When CuKH₂ in #12 is calculated with DFT (r2SCAN), the a-axis length is 11.12 Å, the lattice parameter b is 4.625 Å and the unit-cell parameter c is 5.664 Å.

When SnSi₇C₂Ge₆ in #44 is calculated with DFT (r2SCAN), the a-axis length is 7.536 Å, the lattice parameter b is 7.585 Å and the unit-cell parameter c is 10.65 Å.

When Sb-site Hf in AuSbS₂ in #2 (1 out of 8) is calculated with DFT (PBEsol), the a-axis length is 4.100 Å, the lattice parameter b is 9.015 Å, the unit-cell parameter c is 11.16 Å, the average of the 3 shortest interatomic distances from the doping site is 2.511 Å and the lattice volume change on a per-atom basis is -5.656 %.

When Ni-site Pb in Ni₂ZrSi₂ in #139 (1 out of 10) is calculated with DFT (r2SCAN), the a-axis length is 3.788 Å, the unit-cell parameter c is 9.897 Å, the average of the 4 shortest interatomic distances from the doping site is 2.570 Å and the lattice volume change on a per-atom basis is 4.749 %.

When UBaTe₄ in #12 is calculated with DFT (PBEsol), the a-axis length is 15.98 Å, the lattice parameter b is 6.245 Å, the unit-cell parameter c is 10.23 Å, the D_calc is 7.499 g/cc, the avg. NN distance rNN is 3.099 Å and the interaxial angle β in the conventional cell is 129.8 °. As measured, it has b = 6.304 Å (100 K, X-ray diffraction, on the paper's own axes).

When ZrMo2VS8 in Imm2 is calculated with r2SCAN+D3(BJ), the a-axis length is 3.268 Å, the lattice parameter b is 24.30 Å and the unit-cell parameter c is 5.668 Å.

We ran DFT (r2SCAN) on IrLa₃O₇ in #63 and found that its a-axis length is 11.25 Å, its lattice parameter b is 7.449 Å and its unit-cell parameter c is 7.616 Å. Experimentally, it has a = 11.21, b = 7.498, c = 7.611 Å (single crystal, single-crystal X-ray diffraction, on the paper's own axes).

When brookite TiO₂ is calculated with DFT (r2SCAN), the a-axis length is 5.151 Å, the lattice parameter b is 9.195 Å, the unit-cell parameter c is 5.458 Å, the D_calc is 4.104 g/cc, the avg. NN distance rNN is 1.889 Å and the shortest interatomic distance d_min is 1.871 Å. In the lab, it shows a = 5.138 Å (single crystal, 298 K, single-crystal X-ray diffraction, on the paper's own axes) and a density of 4.14 g/cm³ (brookite).

We ran rVV10 on S-site Cl (site 4 of 5) in Ge₄Sb₄S₅Te₅ in #1 (1 out of 10) and found that its a-axis length is 4.203 Å, its lattice parameter b is 7.060 Å, its unit-cell parameter c is 17.66 Å, its average of the 3 shortest interatomic distances from the doping site is 2.859 Å and its lattice volume change on a per-atom basis is 1.598 %.

We ran DFT (r2SCAN) on Ga-site Ge in GaFeMnMo in #216 (1 out of 8) and found that its a-axis length is 5.814 Å, its average of the 8 shortest interatomic distances from the doping site is 2.507 Å and its lattice volume change on a per-atom basis is -0.102 %.

When Ga₂Co₇La₃ in #12 is calculated with DFT (PBEsol), the a-axis length is 8.999 Å, the lattice parameter b is 5.196 Å and the unit-cell parameter c is 8.282 Å.

We ran DFT (r2SCAN) on Ti-site Al in L12 Rh₃Ti (1 out of 8) and found that its a-axis length is 3.818 Å, its average of the 12 shortest interatomic distances from the doping site is 2.692 Å and its lattice volume change on a per-atom basis is -0.222 %.